r2SCAN meta-GGA gives the zirconium titanium tin oxide ZrTiSnO$_6$ [#102] a strongest Raman line of 425 cm-1, a strongest Raman line percent of area of 29, a strongest Raman line efficiency of 260 ×10⁻⁹ per cm per sr, a total Raman efficiency of 880 ×10⁻⁹ per cm per sr and a mean electronic permittivity of 5.07. r2SCAN+rVV10 and r2SCAN predicts that BaSe2 [C2/c] has a strongest Raman line of 235 cm-1, a strongest Raman line percent of area of 66, a strongest Raman line efficiency of 110000 ×10⁻⁹ per cm per sr, a total Raman efficiency of 170000 ×10⁻⁹ per cm per sr and a mean electronic permittivity of 6.60. r2SCAN meta-GGA predicts that NbMgLaCaO$_6$ [#8] has a strongest Raman line of 99 cm-1, a strongest Raman line percent of area of 22, a strongest Raman line efficiency of 190 ×10⁻⁹ per cm per sr, a total Raman efficiency of 860 ×10⁻⁹ per cm per sr and a mean electronic permittivity of 4.36. r2SCAN meta-GGA gives high-temperature clinoenstatite (MgSiO3) [C2/c] a strongest Raman line of 671 cm-1, a strongest Raman line percent of area of 21, a strongest Raman line efficiency of 14 ×10⁻⁹ per cm per sr, a total Raman efficiency of 67 ×10⁻⁹ per cm per sr and a mean electronic permittivity of 2.68. Experiment gives MgSiO3 (Pbca) an electronic permittivity of 2.66 (along c, 60 K, polarised infrared reflectance). r2SCAN meta-GGA gives YInO3 [P63cm] a strongest Raman line of 605 cm-1, a strongest Raman line percent of area of 40, a strongest Raman line efficiency of 150 ×10⁻⁹ per cm per sr, a total Raman efficiency of 380 ×10⁻⁹ per cm per sr and a mean electronic permittivity of 4.05. r2SCAN meta-GGA gives the lithium tantalum niobium oxide Li$_4$Ta$_3$NbO$_{12}$ [#146] a strongest Raman line of 602 cm-1, a strongest Raman line percent of area of 20, a strongest Raman line efficiency of 650 ×10⁻⁹ per cm per sr, a total Raman efficiency of 3200 ×10⁻⁹ per cm per sr and a mean electronic permittivity of 4.72. r2SCAN meta-GGA gives the barium palladium fluoride BaPdF$_4$ [#140] a strongest Raman line of 505 cm-1, a strongest Raman line percent of area of 32, a strongest Raman line efficiency of 72 ×10⁻⁹ per cm per sr, a total Raman efficiency of 220 ×10⁻⁹ per cm per sr and a mean electronic permittivity of 2.62. r2SCAN+rVV10 and r2SCAN predicts that AlGaP$_2$S$_8$ [#16] has a strongest Raman line of 423 cm-1, a strongest Raman line percent of area of 33, a strongest Raman line efficiency of 530 ×10⁻⁹ per cm per sr, a total Raman efficiency of 1600 ×10⁻⁹ per cm per sr and a mean electronic permittivity of 3.97. r2SCAN+rVV10 and r2SCAN predicts that CdMgTeSe [#160] has a strongest Raman line of 131 cm-1, a strongest Raman line percent of area of 75, a strongest Raman line efficiency of 350 ×10⁻⁹ per cm per sr, a total Raman efficiency of 460 ×10⁻⁹ per cm per sr and a mean electronic permittivity of 5.75. r2SCAN meta-GGA predicts that BaPdI$_4$O$_{12}$ [#1] has a strongest Raman line of 763 cm-1, a strongest Raman line percent of area of 10, a strongest Raman line efficiency of 420 ×10⁻⁹ per cm per sr, a total Raman efficiency of 4300 ×10⁻⁹ per cm per sr and a mean electronic permittivity of 3.88. r2SCAN+rVV10 and r2SCAN gives the potassium barium vanadium sulfide K$_4$BaV$_2$S$_8$ [#72] a strongest Raman line of 431 cm-1, a strongest Raman line percent of area of 31, a strongest Raman line efficiency of 1900 ×10⁻⁹ per cm per sr, a total Raman efficiency of 6100 ×10⁻⁹ per cm per sr and a mean electronic permittivity of 4.46. r2SCAN meta-GGA predicts that ScYCF$_2$ [#156] has a strongest Raman line of 283 cm-1, a strongest Raman line percent of area of 54, a strongest Raman line efficiency of 1200 ×10⁻⁹ per cm per sr, a total Raman efficiency of 2300 ×10⁻⁹ per cm per sr and a mean electronic permittivity of 6.43. r2SCAN+rVV10 and r2SCAN predicts that zinc-blende ZnPo has a strongest Raman line of 161 cm-1. r2SCAN meta-GGA predicts that K3TaF8 [P63mc] has a strongest Raman line of 634 cm-1, a strongest Raman line percent of area of 58, a strongest Raman line efficiency of 35 ×10⁻⁹ per cm per sr, a total Raman efficiency of 61 ×10⁻⁹ per cm per sr and a mean electronic permittivity of 2.13. r2SCAN meta-GGA gives bradleyite (Na$_3$MgCO$_7$P) a strongest Raman line of 963 cm-1, a strongest Raman line percent of area of 27, a strongest Raman line efficiency of 21 ×10⁻⁹ per cm per sr, a total Raman efficiency of 78 ×10⁻⁹ per cm per sr and a mean electronic permittivity of 2.34. r2SCAN meta-GGA predicts that Gd2S3-type yttria has a strongest Raman line of 368 cm-1, a strongest Raman line percent of area of 21, a strongest Raman line efficiency of 53 ×10⁻⁹ per cm per sr, a total Raman efficiency of 260 ×10⁻⁹ per cm per sr and a mean electronic permittivity of 4.39. In the lab, Y2O3 (Ia-3) shows an electronic permittivity of 3.64. r2SCAN meta-GGA gives the Fe-Ti-Ga compound Fe$_2$TiGa [#225] (remark: In frozen waves, with the same functional and other k-points, the mode nearest to the one at 117 cm⁻¹ lies at 128, so that frequency is doubtful) a strongest Raman line of 117 cm-1. r2SCAN meta-GGA predicts that KNaTeO3·3H2O [P31c, trigonal] has a strongest Raman line of 758 cm-1, a strongest Raman line percent of area of 17, a strongest Raman line efficiency of 84 ×10⁻⁹ per cm per sr, a total Raman efficiency of 500 ×10⁻⁹ per cm per sr and a mean electronic permittivity of 2.62. r2SCAN meta-GGA gives zinc nitride fluoride [#122] a strongest Raman line of 191 cm-1, a strongest Raman line percent of area of 74, a strongest Raman line efficiency of 1700 ×10⁻⁹ per cm per sr, a total Raman efficiency of 2200 ×10⁻⁹ per cm per sr and a mean electronic permittivity of 4.58. r2SCAN meta-GGA predicts that Sr$_6$CaHfB$_6$O$_{18}$ [#148] has a strongest Raman line of 294 cm-1, a strongest Raman line percent of area of 15, a strongest Raman line efficiency of 18 ×10⁻⁹ per cm per sr, a total Raman efficiency of 120 ×10⁻⁹ per cm per sr and a mean electronic permittivity of 3.04. r2SCAN+rVV10 and r2SCAN gives the sodium tin selenide Na$_4$SnSe$_4$ [#114] a strongest Raman line of 196 cm-1, a strongest Raman line percent of area of 43, a strongest Raman line efficiency of 1200 ×10⁻⁹ per cm per sr, a total Raman efficiency of 2900 ×10⁻⁹ per cm per sr and a mean electronic permittivity of 4.45. r2SCAN meta-GGA predicts that ZrTaP$_3$O$_{12}$ [#161] has a strongest Raman line of 987 cm-1, a strongest Raman line percent of area of 11, a strongest Raman line efficiency of 39 ×10⁻⁹ per cm per sr, a total Raman efficiency of 350 ×10⁻⁹ per cm per sr and a mean electronic permittivity of 2.97. r2SCAN meta-GGA gives the cerium hafnium oxide CeHf$_7$O$_{16}$ [#1] a strongest Raman line of 657 cm-1, a strongest Raman line percent of area of 10, a strongest Raman line efficiency of 110 ×10⁻⁹ per cm per sr, a total Raman efficiency of 1100 ×10⁻⁹ per cm per sr and a mean electronic permittivity of 5.03. r2SCAN meta-GGA gives wurtz-stannite CdLi$_2$SiS$_4$ a strongest Raman line of 254 cm-1, a strongest Raman line percent of area of 16, a strongest Raman line efficiency of 110 ×10⁻⁹ per cm per sr, a total Raman efficiency of 710 ×10⁻⁹ per cm per sr and a mean electronic permittivity of 4.35.